Computed values

Task: estimate the r2SCANh result for LiCd2AlO4 (space group I-4).
Answer: atomic volume 12.7 A^3/atom

Q: What does DFT (r2SCAN) give for rhombohedral Rb<sub>2</sub>Ag<sub>3</sub>Au<sub>2</sub> (space group R-3m, no. 166)?
A: The atomic volume is 28.7 A^3/atom.

Q: What does hybrid DFT (HSE06) give for trigonal RbSrAlF<sub>6</sub> (space group P3m1, no. 156)?
A: The atomic volume is 15.1 A^3/atom.

Task: estimate the DFT (r2SCAN) result for K3Nb3O6(BO3)2 (space group P31m).
Answer: atomic volume 13.3 A^3/atom
As measured, it has a volume of 13.16 Å³/atom (diffraction).